Within MS-PBEl, LaCe₂In₂ (space group Imm2) is found to have a density of states within about 0.2 eV of the Fermi energy of 1.393 states/eV per atom, a spin polarization near the Fermi level of 51.76 % and a largest atomic spin magnetic moment of 0.864 μ_B. NbW₂S₄Se₂ (space group P-3m1) was studied in GFN1-xTB (tight binding), where its density of states within about 0.2 eV of the Fermi energy equals 0.540 states/eV per atom. Within SevenNet-l3i5 (machine-learned potential), Sc2O2Se (space group P-3m1) is found to have an elastic constant C44 of 54.36 GPa, a ν_H of 0.300, a longitudinal wave speed c_L in a polycrystal of 6.161 km s⁻¹, a shear sound speed (polycrystalline) of 3.296 km s⁻¹ and a Debye temperature Θ_D from the average sound velocity of 446.4 K. Within MGGAC, Hf₃Si₅C₈ (space group P3m1) is found to have a harmonic mean of the directional hole effective masses of 1.106 m_0. ZnH₁₂TeO₉ (space group R3) was studied in GW (G₀W₀@HSE06), where its calculated minimum direct band gap equals 7.222 eV. Within r²SCAN, GeFe2O4 (space group Fd-3m) (-1% biaxial strain in the (111) plane) is found to have a spin polarization near the Fermi level of -98.82 %. Within DFT-LDA, Fe₄Pt₃Ni (space group Pmmm) is found to have a calculated band gap E_g of 0.00 eV. antiperovskite Sr₃SnO (space group Pm-3m) was studied in WC, where its formation energy equals -1.58 eV/atom. Experiment gives unstrained C14H4S12 (P-1) a volume of 15.67 Å³/atom (292 K, diffraction). Within r2SCAN+D3(BJ), C₁₄H₄S₁₂ (space group P-1) (-2% biaxial strain parallel to (001)) is found to have an atomic volume of 14.8 Å3/atom. Be₄FeSi (space group F-43m) was studied in GGA-PBEsol, where its softest optical mode frequency at q = 0 (negative if unstable) equals 267.4 cm⁻¹. KAuH₂S₂ (space group Pm) (at the lattice parameters of RbAuH₂S₂) was studied in r²SCAN, where its average nearest-neighbor distance equals 1.810 Å and its average K-site bond length (16 nearest neighbors) equals 3.556 Å. Within SCAN, TiTa₂Se₄ (space group C2/m) is found to have a calculated band gap E_g of 0.00 eV. In₃Ga₃Sb₂As₄ (space group P3m1) was studied in SCAN, where its atomic volume equals 27.5 Å3/atom. Within BLYP, W₂FePt₉ (space group P4/mmm) is found to have a magnetic moment of 0.21 Bohr magnetons per atom. CuAuSn₈ (space group C222) was studied in PET-OMat-S (machine-learned potential), where its formation energy equals -0.04 eV/atom. SnGeTe₃ (space group P-31m) (-3% biaxial strain parallel to (0001)) was studied in rev-vdW-DF2, where its density of states within about 0.2 eV of the Fermi energy equals 0.339 states/eV per atom, its E_strain equals 11.51 meV/atom and its average in-plane stress (σ_xx + σ_yy)/2 (tensile > 0) equals -2.093 GPa.